HSEsol predicts that a Ta-for-vanadium substitution (Ta(V)) in scheelite VLuO4 (1/4 substitution) has a calculated widest gap near the Fermi level of 4.192 eV and a calculated gap between filled and empty levels of 4.192 eV. As measured, undoped VLuO4 (I41/amd) has a band gap of 3.76 eV (optical absorption).
PBEsol predicts that a neutral Al vacancy (site 1 of 3) in GaAl5Sb6 (R3) (48-atom cell) has a calculated widest gap near the Fermi level of 0.545 eV and a calculated gap between filled and empty levels of 0.000 eV.
SCAN+rVV10 predicts that a Cd-for-Ag substitution (CdAg) in tetragonal SnZnAg2S4 (I-42m) (1/8 substitution) (remark: doubtful) has a calculated widest gap near the Fermi level of 0.358 eV.
HSE12 predicts that a Br-for-I substitution (BrI) in a sheet of PtAcI (12.5% Br doping) has a calculated widest gap near the Fermi level of 1.008 eV and a calculated gap between filled and empty levels of 1.008 eV.
HSE06 gives a Cd-for-Ag substitution (CdAg) in chalcopyrite InAgTe2 (1/8 substitution) a calculated widest gap near the Fermi level of 0.811 eV and a calculated gap between filled and empty levels of 0.000 eV. As measured, undoped InAgTe2 (I-42d) has a band gap of 1.0 eV (bulk).
PBEsol predicts that monoclinic MgH4O2I2 (C2/m) has a calculated widest gap near the Fermi level of 3.795 eV and a calculated gap between filled and empty levels of 3.795 eV.
PBEsol gives a Sb-for-Se substitution (SbSe) in tetragonal Ga2Se2Te (I4_1md) (1/12 substitution) a calculated widest gap near the Fermi level of 0.860 eV and a calculated gap between filled and empty levels of 0.000 eV.
HSE06 predicts that an Al-for-Zn substitution (AlZn) (site 4 of 7) in monoclinic Zn7MgS5Te3 (Cm) (1/14 substitution) has a calculated widest gap near the Fermi level of 1.798 eV and a calculated gap between filled and empty levels of 0.000 eV.
PBEsol predicts that a neutral vacancy on the Ga sublattice (VGa) in monoclinic GaCaI3 (C2/m) (cell size N_atoms = 30) has a calculated widest gap near the Fermi level of 2.759 eV and a calculated gap between filled and empty levels of 0.000 eV.
r2SCAN gives a vanadium-for-Ti substitution in tetragonal TiSr3O5 (I4/mcm) (1/4 substitution) (remark: doubtful) a calculated widest gap near the Fermi level of 1.910 eV.
DD-RSH-CAM predicts that Al6P2As3Sb (Pmm2) has a calculated widest gap near the Fermi level of 1.584 eV and a calculated gap between filled and empty levels of 1.584 eV.
HSE06 gives monoclinic SnGa2Mg3O8 (Cm) a calculated widest gap near the Fermi level of 4.127 eV and a calculated gap between filled and empty levels of 4.127 eV.
r2SCAN predicts that Sb substituting for P (site 2 of 2) in CaP (P-62m) (1 in 36) has a calculated widest gap near the Fermi level of 0.575 eV and a calculated gap between filled and empty levels of 0.575 eV.
PBEsol gives a Cl-for-I substitution (ClI) (next to 2 Mg and 1 Sr) in a sheet of Mg2SrI6 (1/18 substitution) a calculated widest gap near the Fermi level of 3.498 eV and a calculated gap between filled and empty levels of 3.498 eV.
HSE06 gives a Mg-for-Zn substitution (MgZn) (site 1 of 2) in triclinic Zn2Cd4STe5 (P1) (1/6 substitution) a calculated widest gap near the Fermi level of 1.567 eV and a calculated gap between filled and empty levels of 1.567 eV.
DD-r2SCANH predicts that a Zn-for-Ti substitution (ZnTi) in monoclinic TiS3 (P2_1/m) (1/8 substitution) has a calculated widest gap near the Fermi level of 0.620 eV and a calculated gap between filled and empty levels of 0.282 eV. Measurements on undoped TiS3 (P21/m) find a band gap of 1.3 eV.
DSH gives neutral H in an interstitial position (H(i)) in trigonal CdTlSbCl6 (P312) (cell size N_atoms = 27) (remark: doubtful) a calculated widest gap near the Fermi level of 3.077 eV.
PBEsol gives Cd substituting for Al (site 1 of 5) in InAl5AsSb5 (P3m1) (1 in 20) (remark: doubtful) a calculated widest gap near the Fermi level of 0.247 eV.
HSE06 predicts that a S-for-F substitution (SF) (3-fold site) in β-ThNa2F6 (1/18 substitution) has a calculated widest gap near the Fermi level of 3.837 eV, a calculated gap between filled and empty levels of 2.129 eV, a net spin moment of the cell of 1 μB and a largest spin moment on one atom of 0.742 μB.
HSE06 predicts that a Ca-for-Sn substitution (CaSn) in herzenbergite (SnS) (1/16 substitution) has a calculated widest gap near the Fermi level of 1.379 eV and a calculated gap between filled and empty levels of 1.379 eV. As measured, undoped SnS (orthorhombic, Pnma) has a band gap of 1.1 eV (approximate).
HSE06 gives monoclinic Si4C (C2) a calculated widest gap near the Fermi level of 1.051 eV and a calculated gap between filled and empty levels of 1.051 eV. Experimentally, Si0.8C0.2 (alloy, amorphous) has a band gap of 2.0 eV (film, plasma-deposited from SiH4 and C2H4).
HSE06 gives a P-for-N substitution (PN) in monoclinic BeLiN (P2_1/c) (1/16 substitution) a calculated widest gap near the Fermi level of 3.377 eV and a calculated gap between filled and empty levels of 3.377 eV.
r2SCAN+D3(BJ) gives a Sn-for-P substitution (SnP) in tetragonal Al3CuP2Se2 (P-4m2) (1/8 substitution) a calculated widest gap near the Fermi level of 0.870 eV and a calculated gap between filled and empty levels of 0.000 eV.
HSE06 gives rhombohedral AuCs5As2 (R-3m) a calculated widest gap near the Fermi level of 1.292 eV and a calculated gap between filled and empty levels of 1.292 eV.
r2SCAN gives a Sn-for-Ge substitution (SnGe) (site 2 of 2) in monoclinic CdAg4Ge2S7 (Cc) (1/4 substitution) a calculated widest gap near the Fermi level of 1.052 eV and a calculated gap between filled and empty levels of 1.052 eV.
GW (G0W0 from r2SCAN) gives monoclinic ZnAs2 a calculated widest gap near the Fermi level of 0.933 eV and a calculated gap between filled and empty levels of 0.933 eV. In experiments on it, the band gap is 0.9 eV (298 K).
r2SCAN+D4 predicts that Zn substituting for Cd (site 2 of 2) in MgCd2Hg2Te5 (Cm) (1 in 6) has a calculated widest gap near the Fermi level of 0.491 eV and a calculated gap between filled and empty levels of 0.491 eV.
HSE06 predicts that a neutral Sn-on-S antisite (next to 5 Pb) in Pb3SnS4 (Amm2) (24-atom cell) has a calculated widest gap near the Fermi level of 0.208 eV, a calculated gap between filled and empty levels of 0.000 eV, a net spin moment of the cell of 2 μB and a largest spin moment on one atom of 0.448 μB.
GW (G0W0 from r2SCAN) predicts that In substituting for Bi in GeBi2Te4 (R-3m) (1 in 8) has a calculated widest gap near the Fermi level of 0.788 eV and a calculated gap between filled and empty levels of 0.788 eV. Experimentally, undoped GeBi2Te4 (R-3m) has a band gap of 0.2 eV (0 K).
MGGAC gives a Bi-for-Sb substitution (BiSb) (next to 4 Al) in rhombohedral Al3InP2Sb2 (R3m) (1/8 substitution) a calculated widest gap near the Fermi level of 1.373 eV and a calculated gap between filled and empty levels of 1.373 eV.
HSE06+D3(BJ) predicts that a Br-for-S substitution (BrS) (site 1 of 3) in triclinic Sn3HfS4Se4 (P1) (1/12 substitution) has a calculated widest gap near the Fermi level of 0.908 eV and a calculated gap between filled and empty levels of 0.000 eV.
HSE06 predicts that a Fe-for-Al substitution (FeAl) in AlScO3 perovskite (Pnma) (1/8 substitution) has a calculated widest gap near the Fermi level of 3.927 eV, a calculated gap between filled and empty levels of 3.927 eV, a net spin moment of the cell of 5 μB and a largest spin moment on one atom of 4.132 μB.